Simulation summary

Measurements on Co2 Sc1 (Fd-3m) find a volume of 13.63 Å³/atom (diffraction).
Q: What does r2SCAN give for hexagonal Co2 Sc1 (P63/mmc) (NSP calculation)?
A: The volume is 13.0 Å³/atom.

Task: estimate the r2SCAN+D4 result for AcC9 (P-3m1).
Answer: density 5.13 g/cm³, energy above competing phases 13 meV/atom and states at Fermi level 0.20 per eV per atom

Task: estimate the r2SCAN result for orthorhombic Ge2 Pr1 Rh1 (Cmcm).
Answer: density 7.97 g/cm³, energy above competing phases -10 meV/atom and states at Fermi level 0.41 per eV per atom

In the lab, ZrSiO4 (body-centred tetragonal, I41/amd) shows a band gap of 6.5 eV (approximate).
Q: What does HSE06 give for reidite (ZrSiO4) (I41/a)?
A: The calculated least direct gap is 6.08 eV and the calculated band gap with spin-orbit coupling is 5.97 eV.

Task: estimate the PET-MAD corrected by r2SCAN, by classical dynamics result for K2NiF4-type Ca2GeO4.
Answer: activation energy of O's diffusion with 2% of its sites empty, in dynamics under a potential corrected by DFT 0.63 eV, log10 of O's tracer diffusion coefficient (or its upper limit) at 1200 K with 2% of its sites empty, in dynamics under a potential corrected by DFT -6.99 cm²/s and log ionic conductivity of O (or its upper limit) at 1200 K with 2% of its sites empty -1.26 log₁₀ of S/cm

Q: What does HSE06 give for monoclinic Cu2 Mg1 O4 Ti1 (C2/c)?
A: The calculated least direct gap is 2.80 eV.

As measured, As1 La1 (NaCl structure, Fm-3m) has a formation enthalpy of -73 kcal/mol.
Task: estimate the r2SCANh result for cubic As1 La1 (F-43m).
Answer: energy of formation -1.39 eV/atom

Q: What does r2SCAN give for the (10-13) facet of hexagonal Al1 Nb1 Pt1 (P63/mmc)?
A: The surface energy is 1.80 J/m2.

Q: What does r2SCAN+rVV10 give for the (011) surface of MnTaN2 (Cmcm)?
A: The work function is 4.06 eV.

Task: estimate the HSE06 result for trigonal N2 Si1 Zn1 (P3m1).
Answer: calculated band gap 2.05 eV

Q: What does r2SCAN give for rhombohedral O32 Ti13 Zn6 (R3)?
A: The electron self-trapping energy is 0.45 eV, the depth of the self-trapped electron's level is 1.25 eV and the depth of the level of an electron self-trapped on Ti is 1.25 eV.

Task: estimate the r2SCAN result for orthorhombic As1 Ge2 Ir3 Rb2 (Cmcm).
Answer: shear modulus 27 GPa and Young's modulus 68 GPa

Q: What does revTPSS give for monoclinic C1 Ge7 In8 O28 (Cm)?
A: The calculated band gap is 1.84 eV.

Q: What does r2SCAN give for the (0 0 1) facet of orthorhombic Co1 Cu2 In3 (Cmmm)?
A: The surface energy is 0.99 J/m2.

Q: What does r2SCAN+rVV10 give for monoclinic As3 Ba2 Ta1 (C2/c)?
A: The net moment is 0.00 μB/atom.

Q: What does r2SCAN give for the (0001) facet of trigonal Au1 B1 N2 Pd2 Ti3 (P3m1)?
A: The adsorption energy of F by r2SCAN is 0.86 eV.

Q: What does r2SCAN give for orthorhombic Cd1 Cu2 O4 (Fddd)?
A: The net moment is 0.00 μB/atom.

Q: What does r2SCAN+rVV10 give for hexagonal Te3 Tl1 W3 (P63/m)?
A: The bulk modulus is 45 GPa.

Q: What does r2SCAN give for monoclinic Ga2 Ni5 Zn3 (C2/m)?
A: The energy of formation is -0.32 eV/atom.

Q: What does r2SCAN+U+rVV10 give for Cu5O4Cl (P21/m)?
A: The largest atomic moment is 0.66 μB, the magnetisation is 0.18 T, the size of the spin polarisation at Fermi level is 91 % and the lead of parallel spins over the best other order is -26 meV per magnetic atom.

Task: estimate the r2SCAN+rVV10 result for triclinic As16 Pd5 Pt3 (P-1) (NSP calculation).
Answer: density 8.91 g/cm³, cohesive energy 4.18 eV/atom and states at Fermi level 0.043 per eV per atom

Q: What does r2SCAN give for tetragonal Br1 Mn2 Pd9 (P-4m2) (remark: the magnetic order is undecided)?
A: The largest atomic moment is 4.20 μB, the magnetisation is 0.00 T, the size of the spin polarisation at Fermi level is 0.00 % and the lead of parallel spins over the best other order is -37 meV per magnetic atom.

Task: estimate the r2SCAN result for rhombohedral O12 Pb3 Sc4 (R3).
Answer: density 6.98 g/cm³ and energy above competing phases 30 meV/atom

Task: estimate the r2SCAN result for ZrNbCu2GeSi (I4mm).
Answer: shear modulus 98 GPa and Young's modulus 245 GPa